First-principles data

triclinic silver bismuth rhodium selenide Ag18Bi5RhSe18 (space group No. 1) / HSEsol / calculated electronic band gap: 0.96 eV
NdCu3Fe4O12 (space group Im-3) / r2SCAN+U (remark: 4f levels left out) / calculated electronic band gap: 1.00 eV
MgBeSe2 (space group I-42d) / DD-RSH-CAM with spin-orbit coupling / calculated electronic band gap: 4.15 eV
orthorhombic barium magnesium sulfide BaMg2S3 (space group No. 71) / HSE06 / calculated electronic band gap: 2.93 eV
HgGa4Sb4Te (space group R3m) / HSE06+D3 / calculated electronic band gap: 0.79 eV
Mg2GaSbN4 (space group Pc) / HSE06 / calculated electronic band gap: 2.89 eV
rhombohedral BiSb3Se6 (space group No. 160) / HSE06 / calculated electronic band gap: 0.67 eV
monoclinic sodium lead sulfide Na2Pb3S4 (space group No. 12) / HSE06+D3 / calculated electronic band gap: 1.93 eV
monoclinic Al2Si2O7 (space group No. 15) / DD-r2SCANH / calculated electronic band gap: 9.52 eV
cubic Zn27O26Se (space group No. 216) / HSE06 / calculated electronic band gap: 1.90 eV
monoclinic barium trimolybdate (space group No. 14) / HSE06 / calculated electronic band gap: 3.88 eV
tetragonal barium strontium titanium oxide Ba2SrTi2O7 (space group No. 107) / HSE06 / calculated electronic band gap: 3.40 eV
tetragonal KBa4Sb3O (space group No. 140) / HSE06 / calculated electronic band gap: 1.64 eV
cubic silver rhodium sulfide AgRh2S4 (space group No. 227) / HSE06 / calculated electronic band gap: 0.00 eV
hexagonal magnesium vanadium oxide Mg2V3O8 (space group No. 186) / HSE06 / calculated electronic band gap: 2.41 eV
tetragonal strontium aluminum fluoride Sr5Al3F19 (space group No. 87) / HSE06 / calculated electronic band gap: 9.30 eV
rhombohedral Pb31GeSe32 (space group No. 160) / LDA / calculated electronic band gap: 0.08 eV
hexagonal titanium chromium germanide Ti3Cr2Ge3 (space group No. 193), no spin / r2SCAN+rVV10 / calculated electronic band gap: 0.00 eV
rhombohedral bismuth magnesium titanate (space group No. 146) / HSE06 / calculated electronic band gap: 3.91 eV
cubic Ba2CdTeO6 (space group No. 225) / HSE06 / calculated electronic band gap: 2.97 eV; vs measured: Ba2CdTeO6 (I4/m): band gap 3.3 eV (powder, diffuse reflectance)
monoclinic lithium silver vanadium fluoride LiAg11V12F72 (space group No. 12) / HSE06 / calculated electronic band gap: 2.06 eV
Mn4OF6 (space group P42/nmc) / r2SCAN+U / calculated electronic band gap: 3.03 eV
tetragonal Mg28CdZn2GeO32 (space group No. 139) / r2SCANh / calculated electronic band gap: 3.03 eV
trigonal KNbTeO6 (space group No. 163) / HSE06 / calculated electronic band gap: 3.80 eV